Computed values

| compound | symmetry | system | method | average volume per atom [Å3/atom] | observed |
|---|---|---|---|---|---|
| Cu | - | - | optB88-vdW | 12 | volume 11.81 Å³/atom (diffraction) |
| Ni3Cu3Sn2 | Pm | biaxial ε∥ = -1.5%, (001) plane | DFT (PBE) | 14 | - |
| LuYAl2O6 | Pmma | ordered Pmma structure with 67% unlike-atom pairs | DFT (PBEsol) | 10 | - |
| Y3InN4 | R-3m | biaxial ε∥ = -1.2%, (0001) plane | DFT (PBE) | 14 | - |
| SrSn6N8 | Imm2 | - | DFT (PBEsol) | 18 | - |
| SnSi5Ge6 | Pm | - | DFT (PBE) | 23 | - |
| NaYAsBr | P4/mmm | biaxial ε∥ = -1%, (001) plane | optB88-vdW | 25 | - |
| ScB7N8 | Pmm2 | - | PBE+D3(BJ) | 10 | - |
| rock-salt PbTe | Fm-3m | -1% uniaxial strain along [001] | PET-OMAD-S (machine-learned potential) | 33 | unstrained PbTe (Fm-3m): volume 33.60 Å³/atom (diffraction) |
| beta-HgS | - | - | DFT (LDA) | 25 | volume 25.05 Å³/atom (diffraction) |
| KLaSn2O6 | Amm2 | at 4 GPa | DFT (PBE) | 14 | - |
| alpha-quartz SiO2 | - | - | DFT (PBE) | 13 | volume 12.56 Å³/atom (298 K, diffraction) |